AuAg3 (I4/mmm) by r2SCAN+D3(BJ)-ATM -> volume 17 Å³/atom
MgCoSb (F-43m) by HSE -> volume 18 Å³/atom
YHBr2 (P6_3/mmc) by r2SCAN+D3(BJ) -> lowest optical phonon at the zone centre (negative if imaginary) 18.58 cm⁻¹
WMgO4 (C2/c) by rVV10 (remark: without LO-TO splitting) -> highest zone-center phonon 897 cm-1 [observed: WMgO4 (P2/c): highest zone-centre phonon 917 cm⁻¹ (Raman spectroscopy)]
Pb2Si3C3 (Pm) by r²SCAN (remark: without LO-TO splitting) -> highest zone-center phonon 936 cm-1
Nb2Ta (C2/m), +0.5% uniaxial strain along [100] by PBEsol+DMFT -> largest lasting moment of a d shell in the paramagnet 0.161 μB, largest instantaneous moment of a d shell 1.737 μB, mass enhancement of the quasiparticles 1.078
Zn2Hg2BeSe5 (I-4m2) by MACE-MPA-0 (machine-learned potential) -> formation energy -0.5 eV/atom
IrNaTe2 (P6_3/mmc) by HSE (remark: without LO-TO splitting) -> highest zone-center phonon 191 cm-1
Ga2In2Ba (I4/mmm) by r2SCAN+SOC -> volume 26 Å³/atom
NiAsTe (Pmn2_1), constrained to the NiAsSe lattice by SevenNet-l3i5 (machine-learned potential) -> lowest optical phonon at the zone centre (negative if imaginary) 87.74 cm⁻¹
PdPtEu4 (C2/m) by LDA+U -> density of states within about 0.2 eV of the Fermi level 0.371 states/eV per atom, spin polarisation near the Fermi level 18.14 %, largest spin moment on one atom 6.762 μB
Ge5Si3 (Pm), (001)-plane biaxial strain: +3.6% by GGA-PBEsol (remark: without LO-TO splitting) -> highest zone-center phonon 378 cm-1
Ru2NbZr (P4/mmm) by r²SCAN -> density 9.718 g/cm³, mean distance to the nearest neighbour 2.763 Å, lattice constant a 3.178 Å, lattice constant c 6.537 Å, mean distance from the Nb site to its 8 nearest neighbours 2.746 Å
C40 TaGe2, under an applied pressure of 10 GPa by SevenNet-0 (machine-learned potential) -> lowest optical phonon at the zone centre (negative if imaginary) 76.50 cm⁻¹
CuCo2Nb3 (P-3m1), ε_[11-20] = +1%, uniaxial by GGA-PBEsol (remark: without LO-TO splitting) -> highest zone-center phonon 261 cm-1
In2Tl3I5 (C2/m) by BLYP (remark: doubtful) -> electron effective mass 0.31 m_e
Ga5InSc4La2 (I4/mmm) by LDA -> theoretical band gap 0.0 eV
Cu3CdZn2S6 (P3m1) by LDA -> density of states within about 0.4 eV of the Fermi level 0.531 states/eV per atom
H2ScBr5 (P1) by rVV10 (remark: doubtful) -> hole mass (harmonic mean over directions) 1.983 m_e
Pb2HfGeO8 (Cmm2) by vdW-DF2 -> volume 14 Å³/atom
Cr3Ge (Pm-3n), (111)-plane biaxial strain: -4.5% by HSE -> density of states within about 0.2 eV of the Fermi level 0.531 states/eV per atom, energy relative to the unstrained cell 79.69 meV/atom, mean in-plane stress, positive in tension -26.30 GPa
Ba2AuIn3 (Cm), at 8 GPa by r2SCAN+SOC -> density of states within about 0.2 eV of the Fermi level 0.623 states/eV per atom
Sr3MgO4 (Cmmm) by HSE06+BSE -> refractive index at 589 nm with excitons 2.067
Au4CuAl (Cmmm) by r²SCAN -> electron-phonon coupling constant λ 0.466, electrons' mean free path at 300 K 10.94 nm